First-principles data

NaNCO (R3m) (+0.75% biaxial strain in the (0001) plane) was studied in PBE0@PBE, where its theoretical smallest direct gap equals 6.881 eV.
rock-salt RbH was studied in r2SCAN, where its volume per atom equals 26.7 Å³/atom. In the lab, RbH (Fm-3m) shows a volume of 27.50 Å³/atom (diffraction).